In the lab, Ag2TeS3 (Cc) shows a volume of 22.90 Å³/atom (diffraction). SevenNet-0 (machine-learned potential) gives monoclinic Ag2TeS3 in Cc a volume of 25 Å³/atom.
hybrid DFT (HSE06) predicts that trigonal BeZn2Se2Te in P3m1 has a volume of 23 Å³/atom.
DFT (r2SCAN) gives tetragonal Pb5Se4Te in I4/mmm a volume of 31 Å³/atom.
PET-MAD-S 1.6 (machine-learned potential) predicts that W4Pt4AgAu3 in I4mm has a volume of 16 Å³/atom.
SevenNet-l3i5 (machine-learned potential) predicts that tetragonal SrCu2As2 in P4/nmm has a volume of 19 Å³/atom.
DFT (r2SCAN) gives monoclinic Mg6Pt5Ag in P2/m a volume of 16 Å³/atom.
MACE-MPA-0+D3(BJ) (machine-learned potential) predicts that triclinic In2Ga2B4As5P3 in P1 has a volume of 18 Å³/atom.
SevenNet-l3i5 (machine-learned potential) predicts that tetragonal Y2Re3NiSi4 in P-4m2 has a volume of 17 Å³/atom.
DFT (r2SCAN) predicts that orthorhombic Pt10LiPdAg4 in Cmmm has a volume of 15 Å³/atom.
DFT (PBEsol) predicts that orthorhombic Mn3FeZn2Al2 in Fmmm has a volume of 13 Å³/atom.
DFT (r2SCAN) predicts that monoclinic Pd5Te in C2/m has a volume of 16 Å³/atom.
PET-OMat-S (machine-learned potential) predicts that rhombohedral SrCa2Zn8Ga in R-3m has a volume of 20 Å³/atom.
Measurements on NiCuSb2 (P-3m1) find a volume of 18.26 Å³/atom (diffraction). DFT (r2SCAN) predicts that trigonal NiCuSb2 in P-3m1 has a volume of 18 Å³/atom.
DFT (r2SCAN) predicts that Ga3AlSb3As in Amm2 has a volume of 28 Å³/atom.
DFT (PBEsol) gives CuSnSbSe3 in P21/m a volume of 24 Å³/atom.
r2SCAN+D3(BJ) gives InGaS3 in Cmc21 a volume of 22 Å³/atom.
PET-OMAD-S (machine-learned potential) gives YRuSi in P4/nmm a volume of 19 Å³/atom.
MACE-MPA-0 (machine-learned potential) predicts that Ag7Al in Immm has a volume of 18 Å³/atom.
PET-MAD-S 1.6 (machine-learned potential) gives hexagonal MgAg3Zn3 in P63/m a volume of 16 Å³/atom.
DFT (PBEsol) gives monoclinic Ta2NbVO10 in Pm a volume of 17 Å³/atom.
DFT (r2SCAN) gives Sc4CSe3 in Cmmm a volume of 18 Å³/atom.
DFT (PBEsol) predicts that orthorhombic Na2AgI2Cl in Immm has a volume of 28 Å³/atom.
DFT (r2SCAN) predicts that Ti3Te in Pm-3m has a volume of 18 Å³/atom.
DFT (PBEsol) predicts that tetragonal V2IrCo2 in P4/mbm has a volume of 12 Å³/atom.